First-principles data

CsSr2AsCl2 (P-6m2), neutral As vacancy, 24-atom cell by DFT-HSE06 => calculated largest eigenvalue gap in the neighborhood of the Fermi level 0.464 eV, calculated gap between the highest occupied and lowest unoccupied levels 0.000 eV
ordered In0.25Ga0.75P (R3m, no. 160), neutral vacant gallium site (VGa) (site 3 of 3), 32-atom simulation cell by PBE+D3 => calculated largest eigenvalue gap in the neighborhood of the Fermi level 0.710 eV, calculated gap between the highest occupied and lowest unoccupied levels 0.000 eV
ordered Mg0.5Cd0.25Zn0.25S (R3m, no. 160) by DFT-PBEsol => calculated largest eigenvalue gap in the neighborhood of the Fermi level 1.870 eV, calculated gap between the highest occupied and lowest unoccupied levels 1.870 eV
t-Te by r2SCAN+D3(BJ) => calculated largest eigenvalue gap in the neighborhood of the Fermi level 0.318 eV, calculated gap between the highest occupied and lowest unoccupied levels 0.318 eV [expt.: band gap 0.33 eV (single crystal, 10 K, absorption edge fitted with exciton theory)]
SiO2 (C2, no. 5), neutral vacant silicon site (VSi) (site 1 of 2), 36-atom simulation cell by rev-vdW-DF2 => calculated largest eigenvalue gap in the neighborhood of the Fermi level 3.478 eV, calculated gap between the highest occupied and lowest unoccupied levels 0.513 eV [expt.: undoped SiO2 (phase not stated): band gap 8.6 eV (bulk)]
rutile HfO2 (P42/mnm, no. 136) by DFT-PBE => calculated largest eigenvalue gap in the neighborhood of the Fermi level 3.948 eV, calculated gap between the highest occupied and lowest unoccupied levels 3.948 eV [expt.: HfO2 (phase not stated): band gap 5.6 eV]
Y2H6P3F3 (P321), neutral P interstitial, 42-atom cell by HSE06@PBE => calculated largest eigenvalue gap in the neighborhood of the Fermi level 2.202 eV, calculated gap between the highest occupied and lowest unoccupied levels 1.349 eV, total spin magnetic moment of the cell 1 μB, largest local spin magnetic moment μ_spin 0.190 μB
ZrHfO4 (I-4m2), Bi substituting for Hf, 1 in 5 by HSE06@PBE => calculated largest eigenvalue gap in the neighborhood of the Fermi level 3.191 eV, calculated gap between the highest occupied and lowest unoccupied levels 0.962 eV, total spin magnetic moment of the cell 1 μB, largest local spin magnetic moment μ_spin 0.175 μB